{"formula": "Mg₂RhPt", "sg": "P4/mmm", "xc": "r²SCAN", "volume [Å³/atom]": 15}
{"formula": "ZrNbCo", "sg": "Imma", "xc": "r²SCAN", "magnetic moment [μB/atom]": 0.0}
{"formula": "Ag2AuI4", "sg": "P-42m", "xc": "r2SCAN+rVV10", "formation energy [eV/atom]": -0.1}
{"formula": "Ba₂NiCoN₂", "sg": "Pmmm", "xc": "r²SCAN", "mean Bader basin volume (Ba) [Å³]": 24.2, "mean Bader basin volume (Ni) [Å³]": 18.2, "mean Bader basin volume (Co) [Å³]": 18.3, "mean Bader basin volume (N) [Å³]": 13.8}
{"formula": "CoB", "sg": "I41/amd", "xc": "r²SCAN", "volume [Å³/atom]": 8, "observed": "CoB (Pnma): volume 7.86 Å³/atom (diffraction)"}
{"formula": "Nb2VPd", "sg": "P4/mmm", "xc": "r²SCAN", "states at the Fermi level per eV per atom of its element (Nb 4d)": 1.08, "states at the Fermi level per eV per atom of its element (V 3d)": 1.09, "states at the Fermi level per eV per atom of its element (Pd 4d)": 0.38}
{"formula": "K₈SnSb₄", "sg": "Fd3̄m", "xc": "r2SCAN+rVV10", "volume [Å³/atom]": 41, "observed": "volume 41.48 Å³/atom (diffraction)"}
{"formula": "titanium(III) oxychloride", "sg": "Pmmn", "xc": "r2SCAN+U+rVV10", "hole density of states mass [m_e]": 7.4, "effective density of valence states at 300 K [per cm³]": 5e+20, "distance to the next valence band of its spin [eV]": 0.00}
{"formula": "Sr₂VF₆", "sg": "P2₁/c", "xc": "HSE", "calculated band gap [eV]": 3.8}
{"formula": "TaGaAs", "sg": "P4/nmm", "xc": "r²SCAN", "formation energy [eV/atom]": -0.4}
{"formula": "ZrPtCuSi₂", "sg": "I4̄m2", "xc": "r²SCAN", "reflectance (450 nm) [%]": 51, "reflectance (550 nm) [%]": 52, "reflectance (633 nm) [%]": 50, "reflectance (650 nm) [%]": 49}
{"formula": "CaAlSiN3", "sg": "P21", "xc": "r²SCAN", "hole mass (at 4° from the normal to the ab plane) [m_e]": 1.1, "hole mass (at 4° from a) [m_e]": 3.4, "hole mass (along b) [m_e]": 4.4}
{"formula": "SnNbSe₂", "sg": "P6₃/mmc", "xc": "r²SCAN", "mean Bader charge (Sn) [e]": 0.36, "mean Bader charge (Nb) [e]": 1.39, "mean Bader charge (Se) [e]": -0.87}
{"formula": "La₂InSn₉", "sg": "P4/mmm", "xc": "r²SCAN", "plasma frequency [eV]": 4.36, "rms Fermi velocity [×10⁵ m/s]": 7.01, "resistivity times mean free path [×10⁻¹⁶ Ω m²]": 19.9, "lowest plasma frequency [eV]": 4.30, "highest plasma frequency [eV]": 4.39, "resistivity times mean free path along best axis [×10⁻¹⁶ Ω m²]": 19.6}
{"formula": "Ba₂Sr₃Ge₃Si₄", "sg": "P6̄2m", "xc": "r²SCAN", "mean Bader charge (Ba) [e]": 1.18, "mean Bader charge (Sr) [e]": 1.31, "mean Bader charge (Ge) [e]": -1.09, "mean Bader charge (Si) [e]": -0.75}
{"formula": "Ba2NiSi3", "sg": "P-62m", "xc": "r²SCAN", "colour CIELAB (L*)": 66, "colour CIELAB (a*)": -2, "colour CIELAB (b*)": -3, "colour CIELAB (C*)": 4}